crystal	space group	functional	shear modulus [GPa]	Young's modulus [GPa]	observed
β-Mg2Si	-	r2SCAN	51	119	shear modulus 47.6 GPa (Voigt average from measured stiffnesses), Young's modulus 110 GPa (resonant ultrasound)
tetragonal CrTi2B2	P4/mbm, No. 127	r2SCAN	180	420	-
In2Te2S	R3m	r2SCAN+rVV10	11	29	-
orthorhombic Ni2Si	Pnma, No. 62	r2SCAN	72	194	Young's modulus 160.88 GPa